La1 N1 O1 Sr1 [R3m] by DFT (PBEsol) → stiffness matrix element C13 63.49 GPa, stiffness matrix element C33 170.7 GPa, stiffness matrix element C44 46.67 GPa, Poisson's ratio (Voigt–Reuss–Hill average) 0.287, longitudinal sound velocity vl (polycrystalline) 5.413 km/s, shear sound speed (polycrystalline) 2.960 km/s
HfZrSe2Te2 [P2/m] by LAK → DOS within ~0.2 eV of EF 0.111 states/eV per atom
Cs1 Hg1 Li1 S2 [I-4m2], at the lattice parameters of CsLiHgSe2 by DFT (r2SCAN) → calculated smallest direct gap 1.462 eV
Al3 As4 B1 Ga2 N2 [Cm] by PET-MAD-S 1.6 (machine-learned potential) → volume per atom 17.3 Å³ per atom
Bi3 In6 Pt1 [Cm] by hybrid DFT (HSE06) → formation energy -0.12 eV/atom
B1 Ga1 In1 P3 [P63mc] by hybrid DFT (HSE06) → CBM effective mass 0.24 m_0
α-ZrCr2 by LAK → volume per atom 15.6 Å³ per atom; vs experimental value: volume = 15.65 Å³/atom (diffraction)
ordered CuIn0.5Al0.5S2 [I-4] by TASK → calculated bandgap 1.74 eV
Al4 As4 Ga2 N1 P1 [Cm], strained +4.5% in shear between [001] and [010] by DFT (PBEsol) → calculated smallest direct gap 0.248 eV
ordered LiCl0.5I0.5 [I-42d], +3% isotropic strain within the (001) plane by vdW-DF3-opt1 → volume per atom 25.7 Å³ per atom
C1 Cs1 F1 O3 Pb1 [P-6m2], +1.5% isotropic strain within the (0001) plane by DFT (r2SCAN) → calculated bandgap 4.08 eV; vs experimental value: unstrained C1 Cs1 F1 O3 Pb1 (P-6m2): band gap = 4.1 eV (experimental value quoted from Tran et al. 2014)
P1 Pt5 Ti1 [P4/mmm] by hybrid DFT (HSE06) (remark: without LO-TO splitting) → highest-frequency Γ mode without LO–TO splitting 354 cm^-1